Computed values

[HSE06] monoclinic InSb₂S₄Cl (C2/m): calculated lowest direct bandgap = 2.25 eV, calculated fundamental gap including spin–orbit effects = 2.14 eV; vs observed: band gap 1.8 eV (UV-vis diffuse reflectance)
[HSE06] cubic Bi₂Ge₂O₇ (Fd-3m): net magnetic moment μ = 0.00 μB per atom
[r²SCAN+rVV10] SnO2 (I4/m): net magnetic moment μ = 0.00 μB per atom
[HSE06+D3] rhombohedral nitrogen oxide trifluoride (R3m): net magnetic moment μ = 0.00 μB per atom